Q: What does MACE-MPA-0 (machine-learned potential) give for GeSiO$_4$ (space group C222$_1$) (+2% biaxial strain parallel to (001))?
A: The energy relative to the unstrained cell is 2.235 meV/atom and the mean in-plane stress, positive in tension is 1.153 GPa.

Q: What does SCAN give for InSb (space group P6$_3$/mmc)?
A: The density of states at the Fermi level is 0.505 states/eV per atom and the mean Fermi velocity is 8.910 10⁵ m/s.

Experiment gives MnSe (F-43m) a band gap of 3.4 eV (film).
Q: What does rSCAN give for MnSe (space group P6$_3$/mmc) (+1.5% biaxial strain parallel to (10$\bar{1}$0))?
A: The calculated smallest direct gap is 1.114 eV.

Task: estimate the DFT-LDA result for Zr2Br5Cl3 (space group P1) (+2.4% biaxial strain in the (010) plane).
Answer: energy relative to the unstrained cell 3.559 meV/atom and mean in-plane stress, positive in tension 0.775 GPa